First-principles data

Ac4Be3O9 (No. 19) by r²SCAN → volume 14.1 Å³ per atom
W2Sb4O13 (No. 1) by r²SCANh → volume 13.4 Å³ per atom
Be4BPS4 (No. 160) by r²SCAN → volume 13.8 Å³ per atom
LiScU2O4Cl8 (No. 2) by r²SCAN+rVV10 → volume 22.2 Å³ per atom
Y4Ru3Pt9 (No. 221) by r²SCAN → volume 17.0 Å³ per atom
Cu24Ge7Se (Imm2) by r²SCAN → volume 12.5 Å³ per atom
Ca4Y4Mn3SnNb4O24 (No. 1) by r²SCAN → volume 12.5 Å³ per atom
Ta8W7Au6 (No. 69) by r²SCAN → volume 16.9 Å³ per atom
NaBaZrSbO6 (No. 129) by HSEsol → volume 13.1 Å³ per atom
alumotantite (aluminum tantalate) by r²SCAN → volume 10.0 Å³ per atom [measured: volume 10.06 Å³/atom (diffraction)]
Ba2HgSe2 (No. 132) by r²SCAN+rVV10 → volume 35.2 Å³ per atom
CsNa3In4Te8 (No. 49) by r²SCAN+rVV10 → volume 32.8 Å³ per atom
LiMg2InF8 (No. 13) by r²SCAN → volume 11.1 Å³ per atom
SrSiP2 (P212121) by r²SCANh → volume 23.0 Å³ per atom
FeAl4 (C2/c) by r²SCAN → volume 17.0 Å³ per atom
Ni2SnI6 (R3m) by r²SCAN+rVV10 → volume 33.0 Å³ per atom
Sm2Th2UO10 (R-3m) by r²SCAN → volume 13.9 Å³ per atom
Ba2SnTe3 (No. 14) by HSE06 → volume 41.9 Å³ per atom
AlTi3O8 (No. 2) by r²SCAN+U → volume 11.1 Å³ per atom
LiSrN (No. 123) by r²SCAN+rVV10 → volume 18.3 Å³ per atom
ReMnIr2 (No. 123) by r²SCAN → volume 14.2 Å³ per atom
Pt4In (No. 65) by r²SCAN → volume 16.0 Å³ per atom
ordered Ba0.2Ca0.8Te (No. 166) by r²SCAN+rVV10 → volume 34.0 Å³ per atom
Li47TcO23N (No. 6) by r²SCAN → volume 7.9 Å³ per atom